Calculated properties

Rb₃USb₃Se₈ (R3̄m, No. 166) was studied in r2SCAN+rVV10 shifted to the HSE06 gap, where its zero-frequency electronic refractive index equals 2.77, its clamped-ion dielectric permittivity ε(∞) equals 7.66, its index of refraction n for 589 nm light equals 3.13, its birefringence Δn at long wavelengths equals 0.373, its optical birefringence at 589 nm equals 0.573 and its direct absorption onset at α = 1 μm⁻¹ equals 2.22 eV. Within r2SCAN+rVV10 shifted to the HSE06 gap, K2LiVSe4 (Fddd) is found to have a zero-frequency electronic refractive index of 2.34, a clamped-ion dielectric permittivity ε(∞) of 5.48, an index of refraction n for 589 nm light of 2.87, a birefringence Δn at long wavelengths of 0.095, an optical birefringence at 589 nm of 0.663 and a direct absorption onset at α = 1 μm⁻¹ of 2.12 eV. BaCaTe2 (I41/amd) was studied in r2SCAN+rVV10 shifted to the HSE06 gap, where its zero-frequency electronic refractive index equals 2.38, its clamped-ion dielectric permittivity ε(∞) equals 5.68, its index of refraction n for 589 nm light equals 2.58, its birefringence Δn at long wavelengths equals 0.004, its optical birefringence at 589 nm equals 0.014 and its direct absorption onset at α = 1 μm⁻¹ equals 2.74 eV. Within r2SCAN shifted to the HSE06 gap, BaPb(CO3)2 (C2/c) is found to have a zero-frequency electronic refractive index of 1.77, a clamped-ion dielectric permittivity ε(∞) of 3.13, an index of refraction n for 589 nm light of 1.80, a birefringence Δn at long wavelengths of 0.165, an optical birefringence at 589 nm of 0.176 and a ν_d of 41. Within r2SCAN shifted to the HSE06 gap, CuMgF6 (P312) is found to have a zero-frequency electronic refractive index of 2.03, a clamped-ion dielectric permittivity ε(∞) of 4.13, an index of refraction n for 589 nm light of 2.25, a birefringence Δn at long wavelengths of 0.158, an optical birefringence at 589 nm of 0.386 and a direct absorption onset at α = 1 μm⁻¹ of 1.82 eV. Ra₂ScTaO₆ (Fm3̄m, No. 225) was studied in r2SCAN shifted to the HSE06 gap, where its zero-frequency electronic refractive index equals 2.08, its clamped-ion dielectric permittivity ε(∞) equals 4.33, its index of refraction n for 589 nm light equals 2.13, its ν_d equals 34, its direct absorption onset at α = 1 μm⁻¹ equals 4.78 eV and its theoretical absorption onset energy minus bandgap equals 0.09 eV. Within r2SCAN shifted to the HSE06 gap, GaAl₂N₃ (Cc, No. 9) is found to have a zero-frequency electronic refractive index of 2.08, a clamped-ion dielectric permittivity ε(∞) of 4.32, an index of refraction n for 589 nm light of 2.12, a birefringence Δn at long wavelengths of 0.005, an optical birefringence at 589 nm of 0.005 and a ν_d of 37. When GaAl2N3 (alloy, P63mc) is measured, the refractive index is 2.174 (film, in the basal plane, prism coupling at 632.8 nm). TbBi2O4Cl (P4/mmm) was studied in r2SCAN shifted to the HSE06 gap, where its zero-frequency electronic refractive index equals 2.22, its clamped-ion dielectric permittivity ε(∞) equals 4.92, its index of refraction n for 589 nm light equals 2.30, its birefringence Δn at long wavelengths equals 0.087, its optical birefringence at 589 nm equals 0.081 and its direct absorption onset at α = 1 μm⁻¹ equals 2.91 eV. BiGaTe (Pm, No. 6) was studied in r2SCAN shifted to the HSE06 gap+SOC, where its zero-frequency electronic refractive index equals 3.41, its clamped-ion dielectric permittivity ε(∞) equals 11.6, its index of refraction n for 589 nm light equals 3.85, its birefringence Δn at long wavelengths equals 0.518, its optical birefringence at 589 nm equals 0.219 and its direct absorption onset at α = 1 μm⁻¹ equals 0.91 eV. CrP3O9 (C2/c) was studied in r2SCAN+U shifted to the HSE06 gap, where its zero-frequency electronic refractive index equals 1.63, its clamped-ion dielectric permittivity ε(∞) equals 2.67, its index of refraction n for 589 nm light equals 1.65, its birefringence Δn at long wavelengths equals 0.031, its optical birefringence at 589 nm equals 0.033 and its ν_d equals 60. Within r2SCAN shifted to the HSE06 gap, RaInIO₆ (P312, No. 149) is found to have a zero-frequency electronic refractive index of 1.79, a clamped-ion dielectric permittivity ε(∞) of 3.20, an index of refraction n for 589 nm light of 1.82, a birefringence Δn at long wavelengths of 0.021, an optical birefringence at 589 nm of 0.022 and a ν_d of 41. Within r2SCAN shifted to the HSE06 gap, SrRuO3 (Cmcm) is found to have a zero-frequency electronic refractive index of 2.61, a clamped-ion dielectric permittivity ε(∞) of 6.83, an index of refraction n for 589 nm light of 2.92, a birefringence Δn at long wavelengths of 0.612, an optical birefringence at 589 nm of 1.108 and a direct absorption onset at α = 1 μm⁻¹ of 1.96 eV. NaGaI₂ (P4/mmm, No. 123) was studied in r2SCAN+rVV10 shifted to the HSE06 gap, where its zero-frequency electronic refractive index equals 2.44, its clamped-ion dielectric permittivity ε(∞) equals 5.97, its index of refraction n for 589 nm light equals 2.85, its birefringence Δn at long wavelengths equals 0.015, its optical birefringence at 589 nm equals 0.073 and its direct absorption onset at α = 1 μm⁻¹ equals 2.01 eV. Within r2SCAN shifted to the HSE06 gap, Na₂(SH)I (P2₁/m, No. 11) is found to have a zero-frequency electronic refractive index of 1.83, a clamped-ion dielectric permittivity ε(∞) of 3.33, an index of refraction n for 589 nm light of 1.87, a birefringence Δn at long wavelengths of 0.010, an optical birefringence at 589 nm of 0.005 and a ν_d of 25. CaPbMnCl₆ (P3̄1c, No. 163) was studied in r2SCAN+U+rVV10 shifted to the HSE06 gap, where its zero-frequency electronic refractive index equals 1.86, its clamped-ion dielectric permittivity ε(∞) equals 3.47, its index of refraction n for 589 nm light equals 1.91, its birefringence Δn at long wavelengths equals 0.016, its optical birefringence at 589 nm equals 0.016 and its ν_d equals 27. CrH₂P₃O₁₀ (P2₁/c, No. 14) was studied in r2SCAN+U shifted to the HSE06 gap, where its zero-frequency electronic refractive index equals 1.61, its clamped-ion dielectric permittivity ε(∞) equals 2.58, its index of refraction n for 589 nm light equals 1.62, its birefringence Δn at long wavelengths equals 0.029, its optical birefringence at 589 nm equals 0.031 and its ν_d equals 61. Within r2SCAN shifted to the HSE06 gap, Rb₂FeTe₃O₁₂ (R3̄m, No. 166) is found to have a zero-frequency electronic refractive index of 2.09, a clamped-ion dielectric permittivity ε(∞) of 4.36, an index of refraction n for 589 nm light of 2.24, a birefringence Δn at long wavelengths of 0.131, an optical birefringence at 589 nm of 0.431 and a direct absorption onset at α = 1 μm⁻¹ of 1.51 eV. Within r2SCAN shifted to the HSE06 gap, Na₄CdUO₆ (C2/m, No. 12) is found to have a zero-frequency electronic refractive index of 1.88, a clamped-ion dielectric permittivity ε(∞) of 3.55, an index of refraction n for 589 nm light of 1.93, a birefringence Δn at long wavelengths of 0.074, an optical birefringence at 589 nm of 0.080 and a ν_d of 28. Within r2SCAN shifted to the HSE06 gap, AcSbF₈ (P2₁/m, No. 11) is found to have a zero-frequency electronic refractive index of 1.46, a clamped-ion dielectric permittivity ε(∞) of 2.15, an index of refraction n for 589 nm light of 1.47, a birefringence Δn at long wavelengths of 0.018, an optical birefringence at 589 nm of 0.019 and a ν_d of 84. Within r2SCAN shifted to the HSE06 gap, CmFeAsO (P4/nmm, No. 129) is found to have a zero-frequency electronic refractive index of 3.41, a clamped-ion dielectric permittivity ε(∞) of 11.6, an index of refraction n for 589 nm light of 4.43, a birefringence Δn at long wavelengths of 0.739, an optical birefringence at 589 nm of 1.756 and a direct absorption onset at α = 1 μm⁻¹ of 1.09 eV. Mg₃₀NiVO₃₂ (P4/mmm, No. 123) was studied in r2SCAN+U shifted to the HSE06 gap, where its zero-frequency electronic refractive index equals 1.72, its clamped-ion dielectric permittivity ε(∞) equals 2.97, its index of refraction n for 589 nm light equals 1.74, its birefringence Δn at long wavelengths equals 0.001, its optical birefringence at 589 nm equals 0.001 and its ν_d equals 59. K4Dy3PuS8 (R-3m) was studied in r2SCAN+rVV10 shifted to the HSE06 gap, where its zero-frequency electronic refractive index equals 2.12, its clamped-ion dielectric permittivity ε(∞) equals 4.47, its index of refraction n for 589 nm light equals 2.21, its birefringence Δn at long wavelengths equals 0.134, its optical birefringence at 589 nm equals 0.184 and its direct absorption onset at α = 1 μm⁻¹ equals 2.67 eV. Cs₃CoO₃ (Cmcm, No. 63) was studied in r2SCAN+U+rVV10 shifted to the HSE06 gap, where its zero-frequency electronic refractive index equals 1.81, its clamped-ion dielectric permittivity ε(∞) equals 3.27, its index of refraction n for 589 nm light equals 1.85, its birefringence Δn at long wavelengths equals 0.151, its optical birefringence at 589 nm equals 0.180 and its ν_d equals 24. Sr₅As₂P₆ (C2/m, No. 12) was studied in r2SCAN+rVV10 shifted to the HSE06 gap, where its zero-frequency electronic refractive index equals 2.87, its clamped-ion dielectric permittivity ε(∞) equals 8.26, its index of refraction n for 589 nm light equals 3.63, its birefringence Δn at long wavelengths equals 0.124, its optical birefringence at 589 nm equals 0.155 and its direct absorption onset at α = 1 μm⁻¹ equals 2.10 eV. Within r2SCAN shifted to the HSE06 gap+SOC, Cd₃BeTe₄ (P4̄3m, No. 215) is found to have a zero-frequency electronic refractive index of 2.69, a clamped-ion dielectric permittivity ε(∞) of 7.21, an index of refraction n for 589 nm light of 3.02, a direct absorption onset at α = 1 μm⁻¹ of 1.90 eV, a theoretical absorption onset energy minus bandgap of 0.06 eV and a direct absorption onset at α = 10 μm⁻¹ of 2.94 eV. Within r2SCAN shifted to the HSE06 gap+SOC, ordered Cs₀.₅Rb₀.₅I (P4/mmm, No. 123) is found to have a zero-frequency electronic refractive index of 1.83, a clamped-ion dielectric permittivity ε(∞) of 3.36, an index of refraction n for 589 nm light of 1.88, a birefringence Δn at long wavelengths of 0.003, an optical birefringence at 589 nm of 0.003 and a ν_d of 25. CsNd₂CuS₄ (Cmcm, No. 63) was studied in r2SCAN+rVV10 shifted to the HSE06 gap, where its zero-frequency electronic refractive index equals 2.40, its clamped-ion dielectric permittivity ε(∞) equals 5.75, its index of refraction n for 589 nm light equals 2.56, its birefringence Δn at long wavelengths equals 0.136, its optical birefringence at 589 nm equals 0.215 and its direct absorption onset at α = 1 μm⁻¹ equals 3.08 eV. Within r2SCAN shifted to the HSE06 gap, LaTaN₃ (P1, No. 1) is found to have a zero-frequency electronic refractive index of 2.92, a clamped-ion dielectric permittivity ε(∞) of 8.51, an index of refraction n for 589 nm light of 3.19, a birefringence Δn at long wavelengths of 0.173, an optical birefringence at 589 nm of 0.238 and a direct absorption onset at α = 1 μm⁻¹ of 2.49 eV. Rb₄AgI₂Br (P2/m, No. 10) was studied in r2SCAN+rVV10 shifted to the HSE06 gap, where its zero-frequency electronic refractive index equals 1.84, its clamped-ion dielectric permittivity ε(∞) equals 3.39, its index of refraction n for 589 nm light equals 2.01, its birefringence Δn at long wavelengths equals 0.034, its optical birefringence at 589 nm equals 0.152 and its direct absorption onset at α = 1 μm⁻¹ equals 2.54 eV. Within r2SCAN+rVV10 shifted to the HSE06 gap, La₂NTe (Cccm, No. 66) is found to have a zero-frequency electronic refractive index of 3.23, a clamped-ion dielectric permittivity ε(∞) of 10.5, an index of refraction n for 589 nm light of 3.11, a birefringence Δn at long wavelengths of 0.019, an optical birefringence at 589 nm of 0.069 and a direct absorption onset at α = 1 μm⁻¹ of 0.70 eV. Ba₅Nb₂O₁₀ (Cmc2₁, No. 36) was studied in r2SCAN shifted to the HSE06 gap, where its zero-frequency electronic refractive index equals 2.00, its clamped-ion dielectric permittivity ε(∞) equals 4.02, its index of refraction n for 589 nm light equals 2.05, its birefringence Δn at long wavelengths equals 0.021, its optical birefringence at 589 nm equals 0.023 and its ν_d equals 31. Within r2SCAN shifted to the HSE06 gap, Ba2LaCu2NbO8 (I4/mcm) is found to have a zero-frequency electronic refractive index of 2.26, a clamped-ion dielectric permittivity ε(∞) of 5.13, an index of refraction n for 589 nm light of 2.41, a birefringence Δn at long wavelengths of 0.259, an optical birefringence at 589 nm of 0.379 and a direct absorption onset at α = 1 μm⁻¹ of 3.10 eV.